Computed values

YSeF (space group P4/nmm) by HSEsol → calculated smallest direct gap 1.744 eV, hole mass (harmonic mean over directions) 0.421 m_e
(11-20) Cd$_{3}$Zn$_{2}$SSe$_{4}$ surface (space group R3m, rhombohedral), 6.2 Å film by HSE06 → calculated smallest direct gap 2.553 eV
(110) Li$_{4}$UO$_{5}$ surface (space group I4/m, tetragonal), 14.2 Å film by HSE06 → calculated smallest direct gap 4.104 eV
(11-20) InBP$_{2}$ surface (space group P3m1, trigonal), 9.0 Å film by PBEsol+D3 → calculated smallest direct gap 0.765 eV
AgCd$_{2}$GaSe$_{4}$ (space group I-42m, tetragonal) by r2SCAN+rVV10 → calculated smallest direct gap 0.877 eV [experiment: AgCd2GaSe4 (Pmn21): band gap 1.7 eV (293 K, optical absorption edge)]
(100) HgZn$_{4}$Te$_{5}$ surface (space group I-4m2, tetragonal), 8.7 Å film by HSEsol → calculated smallest direct gap 2.022 eV
(010) Sr$_{5}$SnSe$_{6}$ surface (space group C2/m, monoclinic), 19.6 Å film by HSE06 → calculated smallest direct gap 2.585 eV
(100) Sc$_{6}$AlN$_{7}$ surface (space group C2/m, monoclinic), 9.8 Å film by HSEsol → calculated smallest direct gap 2.115 eV
(001) InAlTe$_{3}$ surface (space group P2$_{1}$/c, monoclinic), 11.1 Å film by PBEsol+D3(BJ) → calculated smallest direct gap 0.914 eV
(010) BaZn$_{2}$Sb$_{2}$ surface (space group Pnma, orthorhombic), 4.5 Å film by LDA → calculated smallest direct gap 1.060 eV
Pb2CdSeTe2 (space group C2/m) by HISS → calculated smallest direct gap 1.313 eV, hole mass (harmonic mean over directions) 0.240 m_e
CaHgI2 (space group #166), (11-20) face, 15.4 Å slab by HSE06 → calculated smallest direct gap 3.971 eV
HfS$_{2}$ (space group R-3m, rhombohedral), 2D sheet, 1 layer by LDA → calculated smallest direct gap 1.856 eV
(010) Ga$_{5}$AlN$_{3}$Sb$_{3}$ surface (space group Cm, monoclinic), 16.7 Å film by PBEsol → calculated smallest direct gap 0.952 eV
(10-10) CaCuBi surface (space group P6$_{3}$mc, hexagonal), 11.9 Å film by r²SCAN → calculated smallest direct gap 0.167 eV
LiSrBi (space group Pnma, orthorhombic) by HSEsol → calculated smallest direct gap 1.056 eV